Simulation summary

[PBE] barium strontium manganese oxide Ba3SrMn4O12 [#164] (remark: not the ground state): ΔHf = -2.26 eV/atom
[PBE] Rh-Co compound RhCo2 [#71], (010) face, 9.0 Å thick: electronic density of states near the Fermi level (within about 0.2 eV) = 1.410 states/eV per atom, DOS spin polarization near EF = -58.59 %, largest single-site spin moment (m_max) = 1.973 μB
[MACE-MPA-0 (machine-learned potential)] ordered W0.5Mo0.5N [#156]: Hill shear modulus = 51.91 GPa, Young's modulus E in the Hill approximation = 143.5 GPa, C11 = 287.9 GPa, C12 = 201.1 GPa, C13 = 127.2 GPa, C33 = 338.8 GPa
[HSE06@PBE] zinc-blende InP [F-43m], (110) surface, 12.6 Å film: EA = 3.99 eV; vs expt.: electron affinity 4.4 eV ((110) face, derived from the photoelectric threshold)
[PBEsol] Zr3CN2 [#164], neutral missing Zr atom (V_Zr) (next to 3 C and 3 N), 24-atom cell, chemical potentials of the pure elements: formation energy E_f = 5.80 eV
[PBEsol] hexagonal ZnSe, (10-10) face, 10.3 Å thick: VBM depth below vacuum = 5.66 eV; vs expt.: ZnSe (phase not stated): ionisation energy 6.82 eV (photothreshold)
[PBE] PbSiGe2 [R3m], (11-20) surface, 8.3 Å film (remark: doubtful): work function Φ = 4.53 eV
[PBE] RuNiSnSi [Pmn21], (100) surface, 7.4 Å film: γ_surf = 1.63 J/m2